DFT results

formula & symmetry & case & experiment & theory & remark & result \\
\hline
fluorite calcium fluoride & - & CaF2-type starting structure & bulk modulus 88 GPa (cubic, polycrystal, 293 K) & PET-OMAD-S (machine-learned potential) & - & K0 83 GPa \\
Ag2PbTiS2Se2 & C2 & on the lattice of Ag2PbSnS2Se2 & - & PET-MAD-S 1.6 (machine-learned potential) & - & lowest zone-centre optic mode frequency (negative when imaginary) 25.57 cm-1 \\
wurtzite beryllium sulphide & P6₃mc, No. 186 & - & - & PBEsol & - & average volume per atom 14.2 Å^3/atom \\
Zn2SSe & P3m1 & -0.5% biaxial strain in the (0001) plane & - & PBEsol & without LO-TO splitting & highest phonon wavenumber at q = 0 (without LO–TO splitting) 303 cm-1 \\
Au₂Hf & I4/mmm, No. 139 & - & - & LDA & - & average volume per atom 17.5 Å^3/atom \\
KLaO₆Ti₂ & P4/mmm, No. 123 & - & - & HSE06 & - & formation energy from the elements -3.24 eV atom⁻¹ \\
CN₄Si₂ & Aea2, No. 41 & - & - & GFN1-xTB (tight binding) & - & average volume per atom 14.3 Å^3/atom \\
As₂SSe₂ & R3̄m, No. 166 & biaxial ε∥ = -1.5%, (0001) plane & unstrained As2SSe2 (amorphous): optical gap 1.62 eV (298 K, glass; edge at 15% transmission, 0.178 cm thick (absorption about 8 cm-1), optical transmission) & HSE06+D3(BJ) & - & theoretical E_gap 0.78 eV \\
half-Heusler GePtTi & - & biaxial ε∥ = -0.8%, (001) plane & - & PBEsol & without LO-TO splitting & highest phonon wavenumber at q = 0 (without LO–TO splitting) 253 cm-1 \\
beta-molybdenum digermanide & I4/mmm, No. 139 & - & - & HSEsol & - & electronic DOS in a window of about ±0.2 eV centered on the Fermi energy 0.069 states/eV per atom \\
Ga₃N₇Sc₄ & R3m, No. 160 & same cell size and shape as Sc₄In₃N₇ & - & r2SCAN & without LO-TO splitting & highest phonon wavenumber at q = 0 (without LO–TO splitting) 603 cm-1 \\
AuPdAgIn & Pmmm & - & - & PBEsol & - & electronic DOS in a window of about ±0.2 eV centered on the Fermi energy 0.413 states/eV per atom; mean magnitude of the group velocity on the Fermi surface 7.334 10⁵ m/s; polycrystalline shear modulus in the Voigt-Reuss-Hill approximation 33.56 GPa; isotropic Young's modulus in the Voigt–Reuss–Hill (VRH) scheme 93.28 GPa; polycrystalline Poisson's ratio ν (Hill average) 0.390; longitudinal sound velocity vl (polycrystalline) 3.799 km/s \\
C₄HfSiV₂ & P3m1, No. 156 & - & - & r2SCAN & - & formation energy from the elements -0.09 eV atom⁻¹ \\
Cd3Zn3S2Te4 & Cm & +1.5% biaxial strain in the (001) plane, other dimensions held & - & PET-OMAD-S (machine-learned potential) & - & total energy per atom referenced to zero strain 4.290 meV per atom; mean in-plane normal stress in the tension-positive convention 1.569 GPa \\
AuV₈ & I4/mmm, No. 139 & +2% biaxial strain parallel to (001), zero out-of-plane strain & - & r2SCAN & without LO-TO splitting & highest phonon wavenumber at q = 0 (without LO–TO splitting) 323 cm-1 \\
AuP₃Si₂ & Imm2, No. 44 & - & - & PBEsol+D3(BJ) & - & theoretical E_gap 0.00 eV \\
InRuSc₂ & P4/mmm, No. 123 & - & volume 19.23 Å³/atom (293 K, diffraction) & HSE06 & - & average volume per atom 19.4 Å^3/atom \\
MgPPd₅ & P4/mmm, No. 123 & - & - & PBEsol & - & electronic DOS in a window of about ±0.2 eV centered on the Fermi energy 0.348 states/eV per atom \\
SrGaAlS4 & P4/nbm & - & - & r2SCAN & - & relative permittivity εr (electronic contribution, averaged over directions) 4.465; long-wavelength refractive index n∞ averaged over polarisation directions 2.113; signed birefringence (nε − nω) 0.142 \\
L21 Cu₂InSc & - & biaxial ε∥ = +1%, (001) plane & - & CHGNet 0.3.0 (machine-learned potential) & - & lowest zone-centre optic mode frequency (negative when imaginary) 28.77 cm-1 \\
Ge₂Si & I4̄m2, No. 119 & +4.5% [001]/[110] shear strain & - & vdW-DF-cx & - & total energy per atom referenced to zero strain 9.060 meV per atom; shear stress 2.842 GPa \\
Ti2Si3C5 & I-4m2 & - & - & rev-vdW-DF2 & doubtful: it includes the strain energy of another functional's geometry & formation energy from the elements -0.22 eV atom⁻¹ \\
Cu₅TeY & P4/mmm, No. 123 & - & - & PBEsol & - & electronic DOS in a window of about ±0.2 eV centered on the Fermi energy 0.465 states/eV per atom; C11 91.63 GPa; C12 86.25 GPa; C13 79.30 GPa; C33 136.7 GPa; C44 -10.57 GPa \\
magnesium cyanamide (MgCN₂) & P6₃/mmc, No. 194 & - & - & PBEsol & - & lowest zone-centre optic mode frequency (negative when imaginary) 30.40 cm-1 \\
Cu₃Rh & Immm, No. 71 & - & - & r2SCAN & - & average volume per atom 12.2 Å^3/atom \\
MgNSr₃ & Pm3̄m, No. 221 & - & - & SOGGA & - & lowest zone-centre optic mode frequency (negative when imaginary) 89.35 cm-1 \\
C40 titanium disilicide & - & - & TiSi2 (Fddd): formation enthalpy -160 kJ/mol, or -0.554 eV/atom (mass spectrometry) & rVV10 & - & formation energy from the elements -0.41 eV atom⁻¹ \\
HfN₄V₂W & Pmm2, No. 25 & same cell size and shape as HfNb₂WN₄ & - & PBEsol+DMFT & - & highest long-lived on-site d-electron moment in the paramagnetic (PM) phase 0.504 μ_B; largest instantaneous d-electron local moment 1.777 μ_B; quasiparticle mass renormalisation 1.523 \\
Ge₂NiPtTi₂ & R3m, No. 160 & under uniaxial strain of +2% in the [0001] direction & - & PBEsol & doubtful & relative permittivity εr (electronic contribution, averaged over directions) 21.20; long-wavelength refractive index n∞ averaged over polarisation directions 4.604 \\
B₂Pt₃ & R3̄c, No. 167 & - & - & M11-L & - & electronic DOS in a window of about ±0.2 eV centered on the Fermi energy 0.132 states/eV per atom \\
Na2ZnSiSe4 & I-4 & - & - & r2SCAN & - & static relative permittivity 9.0 \\
HISeTi & R3m, No. 160 & - & - & PET-OMat-S+D3(BJ) (machine-learned potential) & - & polycrystalline shear modulus in the Voigt-Reuss-Hill approximation 32.57 GPa; isotropic Young's modulus in the Voigt–Reuss–Hill (VRH) scheme 81.67 GPa; C11 159.9 GPa; C12 46.00 GPa; C13 15.68 GPa; C33 71.68 GPa \\